Computed values

crystal	space group	case	functional	result	measured
monoclinic Cu₂SiS₃	-	(001)-plane biaxial strain: -1.5%	r²SCAN	V/N 17.1 Å³/atom	-
potassium gold oxide KAuO	I4/mmm	-	GGA-PBEsol	c13 14.11 GPa; c33 59.04 GPa; c44 9.15 GPa; Voigt-Reuss-Hill Poisson ratio ν_VRH 0.302; aggregate compressional wave velocity VP 2.860 km/s; vt (polycrystal) 1.524 km/s	-
Ga₅As₄Sb	Imm2	with the lattice vectors of Al₅As₄Sb	GGA-PBEsol	lowest zone-centre optic mode frequency (negative when imaginary) 52.73 1/cm	-
C54 TiGe2	Fddd	-	DFT-LDA	V/N 15.1 Å³/atom	volume = 15.97 Å³/atom (diffraction)